Computed values

Y₆WO₁₂ (R3̄) by r2SCAN+rVV10 → formation energy per atom -3.7 eV atom⁻¹ [experiment: formation enthalpy -6694 kJ/mol, or -3.6515 eV/atom]
BiCu₃Co₄O₁₂ (Im3̄) by r2SCAN+U+rVV10 → formation energy per atom -1.0 eV atom⁻¹
Ni2Ge (P63/mmc) by r2SCAN → formation energy per atom -0.2 eV atom⁻¹ [experiment: Ni2Ge (Pnma): formation enthalpy -111 kJ/mol]
B2 ScPd by r2SCAN+rVV10 → formation energy per atom -0.9 eV atom⁻¹ [experiment: formation enthalpy -178 kJ/mol (give or take 0.023, by direct synthesis calorimetry)]
Dy₂Pd₂In (P4/mbm) by r2SCAN → formation energy per atom -1.0 eV atom⁻¹
magnesium metagermanate (MgGeO₃) (Pbca) by r2SCAN → formation energy per atom -2.3 eV atom⁻¹ [experiment: MgGeO3 (phase not stated): formation enthalpy -1208.3 kJ/mol (298 K)]
chromium monouranate (CrUO₄) (Pbcn) by r2SCAN+U → formation energy per atom -3.0 eV atom⁻¹
cubic trihafnium tetranitride by r2SCAN → formation energy per atom -1.8 eV atom⁻¹
Nb₄CoGe (P4/mcc) by PBEsol → formation energy per atom -0.3 eV atom⁻¹
CaGaAlSe₄ (I4̄) by r2SCAN+rVV10 → formation energy per atom -1.2 eV atom⁻¹
RbO3 (P21) by r2SCAN+rVV10 → formation energy per atom -0.7 eV atom⁻¹
Fe₂Ni₇ (P3̄1m) by r2SCAN → formation energy per atom 0.0 eV atom⁻¹